Within HSE06, Cs2KP (Pmmn) is found to have a theoretical E_gap of 1.06 eV.

Within PBE, K3BAs2 (C2/c) is found to have a total magnetic moment per atom of 0.00 μ_B/atom.

NbRuAs (Pnma) was studied in PBE, where its average volume per atom equals 15.5 Å3/atom.

MgNiAl2 (Cmcm) was studied in r2SCAN, where its density equals 3.66 g/cc, its cohesion energy equals 3.76 eV/atom and its D(EF) equals 0.329 per eV per atom.

Within r2SCAN, InPaF6 (I4) is found to have a formation energy of -3.51 eV/atom.

KNi2S3 (R-3m) was studied in r2SCAN, where its formation energy equals -0.75 eV/atom.

SrMn2F6 (C2/m) was studied in r2SCAN+U, where its theoretical smallest direct band-gap energy Eg,dir equals 3.84 eV.

KAu3S2 (P-3m1) was studied in DD-r2SCANH with spin-orbit coupling, where its DD-r²SCANH Eg(min. direct) − Eg(fundamental) equals 0.51 eV.

Mo3S4 (R-3) (NM calculation) was studied in r2SCAN, where its formation energy equals -0.79 eV/atom.

silver(I) nitrate (P21/m) was studied in r2SCAN, where its average volume per atom equals 12.9 Å3/atom. As measured, AgNO3 (Pbca) has a volume of 12.97 Å³/atom (diffraction).

Li4Ni3O3F4 (I4/mmm) was studied in r2SCAN+U, where its formation energy equals -2.31 eV/atom.

lithium fluoroborate (I-42m) was studied in HSEsol, where its total magnetic moment per atom equals 0.00 μ_B/atom.

Within HSE06, BaSrHf2O6 (Cmcm) is found to have a theoretical E_gap of 5.42 eV.

Within PBE, NdIrSi3 (I4mm) (remark: 4f levels left out) is found to have a theoretical E_gap of 0.00 eV.

Within HSE06, Ac2MgS4 (Pnma) is found to have a formation energy of -2.14 eV/atom.

GdBO2F2 (Cmcm) was studied in PBE, where its average volume per atom equals 13.2 Å3/atom.